Computed values

According to PBEsol, TaFeBi (space group F-43m, #216) has a cell volume per atom of 18.1 Å3/atom.

At the PBEsol+SOC level, the (110) surface plane of MoGeSi (space group I4mm, #107) (9.3 Å thick film) shows a work function of 4.35 eV.

According to PBEsol, HfTiNO (space group R3m, #160) has a lattice parameter a of 3.106 Å and a cell length c of 15.15 Å.

According to r2SCAN, the (010) surface plane of orthorhombic CaCl2 (space group Pnnm, #58) (9.7 Å thick film) has an ionization potential of 8.12 eV.

According to PBEsol+D3, a freestanding sheet of ordered BiSbSe1.5Te1.5 (space group Pm, #6) (1L nanosheet) (remark: doubtful) has an ionization potential of 5.78 eV.

At the PET-OMat-S (machine-learned potential) level, a neutral boron vacancy defect in MgBC (space group P-6m2, #187) (supercell size: 36 atoms, reference: pure elements) shows a formation energy of 1.62 eV.

According to PBEsol, substitutional silver on the magnesium site in cubic Mg2Si (1/32 substitution) has a lattice parameter a of 6.314 Å, a mean distance between the dopant and its 4 nearest neighbours of 2.747 Å and a volume change per atom of -0.535 %.

At the PBEsol level, a neutral Al vacancy (site 2 of 4) in TiMoAl4 (space group Amm2) (under -1% of biaxial strain in the (010) plane (on the ordered crystal's own axes), 36-atom cell) shows a mean radial shift ⟨Δr⟩ of the defect's first neighbours (negative if inward) of -0.041 Å and a maximum change in position of a host atom of 0.162 Å.

According to SevenNet-0 (machine-learned potential), neutral antisite antimony on the phosphorus sublattice in ordered InP0.25As0.5Sb0.25 (space group Pmm2, #25) (supercell size: 32 atoms, reference: pure elements) has a formation energy of 0.28 eV.

According to PBEsol, NaAu3 (space group Fm-3m) (remark: doubtful: the cell and its end members may not have kept one structure) has a ΔH_mix from the Im-3m end members Au and Na of -113.4 meV atom⁻¹.

According to HSEsol, the (11-20) surface of PbSnSSe (space group R3m) (6.3 Å film) has a calculated E_gap of 0.59 eV.

At the PBE0@PBE level, the (110) surface plane of zinc-blende InP (space group F-43m, #216) (12.6 Å thick film) shows an ionization potential of 5.94 eV. Experimentally, it has an ionisation energy of 5.69 eV ((110) face, photoelectric threshold).

At the PBE level, CoPd (space group Fd-3m, #227) shows a magnetic moment of 1.08 μB/atom. When CoPd (phase not stated) is measured, the saturation moment per atom is 1.16 μB.

At the r2SCAN level, the (110) surface plane of TaW (space group Cmme, #67) (5.2 Å thick film) shows a ⟨dNN⟩ of 2.585 Å, a film thickness t from the outermost nuclear positions of 3.708 Å and a shortest interatomic contact of 2.488 Å.

According to HSE06, the (11-20) surface plane of ScCuS2 (space group P3m1, #156) (5.6 Å thick film) has an ionization potential of 5.64 eV.

At the PBEsol level, a neutral Mg interstitial in rock-salt MgSe (space group Fm-3m) (32-atom cell, Se-rich) shows a formation energy of 6.17 eV.